We ran r2SCAN meta-GGA on Ba4Pt4Zn3Cd (Imm2) and found that its ρ_calc is 8.465 g/cm^3, its average nearest-neighbor distance ⟨d_NN⟩ is 2.848 angstrom, its cell length a is 4.487 angstrom, its b-axis length is 18.20 angstrom, its lattice constant c is 7.871 angstrom and its mean Zn–neighbor distance (3 nearest neighbors) is 2.575 angstrom.
We ran rVV10 on GaIn5Se6 (#8) and found that its bulk modulus B is 27 GPa.
When AlMo (#227) is calculated with HSE12, the V/N is 14.7 Å3/atom.
We ran HSE06 hybrid DFT on ZnCuNiLu (#160) and found that its electronic density of states near the Fermi level (within about 0.2 eV) is 0.430 states/eV per atom and its average Fermi velocity is 7.124 10⁵ m/s.
When Si3C (#44) (-3% biaxial strain in the (001) plane) is calculated with TPSS, the calculated band gap is 0.00 eV.
When ordered Cd0.25Hg0.75Se0.25Te0.75 (#160) is calculated with N12, the formation energy per atom is -0.21 eV/atom.
We ran PET-OMAD-S (machine-learned potential) on ZrTi3Ge2 (I4mm) and found that its lowest ω_opt(Γ) (< 0 if imaginary) is 117.1 1/cm.
We ran HSE06 hybrid DFT on NiSrSi3 (#42) and found that its electronic density of states near the Fermi level (within about 0.4 eV) is 0.253 states/eV per atom.
We ran HSE06 hybrid DFT on FeCrSe2 (#115) (remark: not the ground state; doubtful: it includes the strain energy of another functional's geometry) and found that its formation energy per atom is -0.19 eV/atom.
When kesterite SnZnCu2S4 (+2.4% biaxial strain in the (001) plane) is calculated with r2SCAN meta-GGA, the calculated E_g^dir is 0.368 eV.
We ran HSE06 hybrid DFT on Nb3Sc4Se (#65) and found that its lowest ω_opt(Γ) (< 0 if imaginary) is -81.71 1/cm.
We ran r2SCAN meta-GGA on Al6ZnSr2 (#12) (on the lattice of Ca2ZnAl6) and found that its electronic density of states near the Fermi level (within about 0.2 eV) is 0.327 states/eV per atom.
We ran r2SCAN meta-GGA on Ru3RhAu4 (C222) and found that its V/N is 15.4 Å3/atom.
When γ-Y2Si2O7 (P21/c) is calculated with SevenNet-0 (machine-learned potential), the V/N is 13.3 Å3/atom. In experiments on Y2Si2O7 (C2/m), the volume is 12.92 Å³/atom (280 K, diffraction).
When Li3PdIr2 (#65) (on the lattice of Ir2PdZn3) is calculated with r2SCAN meta-GGA, the lowest ω_opt(Γ) (< 0 if imaginary) is 22.03 1/cm.
We ran WC on NaO2F2 (#12) and found that its electronic density of states near the Fermi level (within about 0.2 eV) is 0.417 states/eV per atom.
We ran HSE06 hybrid DFT on Cs2NaGaBr6 (Fm-3m) and found that its formation energy per atom is -1.53 eV/atom.
We ran r2SCAN meta-GGA on Fe2Mn2N (#123) and found that its electronic density of states near the Fermi level (within about 0.4 eV) is 0.460 states/eV per atom, its electron spin polarization in an energy window around E_F is -38.75 %, its highest Γ-point phonon frequency of the simulation cell is 674.1 1/cm and its ΔH_mix relative to Mn4N (Pm-3m) and Fe4N (Pm-3m) is -73.33 meV/atom.
We ran r2SCAN meta-GGA on ordered Sr0.5Ca0.5Mn2Ge2 (#65) (remark: without LO-TO splitting) and found that its highest optical phonon frequency at Γ is 244 1/cm.
When ZnInTlSiTe4 (#23) (+1% uniaxial strain along [100]) is calculated with r2SCAN meta-GGA, the V/N is 31.1 Å3/atom.
We ran HSE06 hybrid DFT on PtNb7 (#139) and found that its lowest ω_opt(Γ) (< 0 if imaginary) is 106.8 1/cm.
We ran GGA-PBEsol on AlAg2Eu2 (#71) and found that its lowest ω_opt(Γ) (< 0 if imaginary) is 71.64 1/cm.
When Zn3Ga (P-1) is calculated with HSE06 hybrid DFT, the electronic density of states near the Fermi level (within about 0.4 eV) is 0.236 states/eV per atom.
When Zn4PbS4Te (#160) is calculated with r2SCAN meta-GGA, the formation energy per atom is -0.72 eV/atom.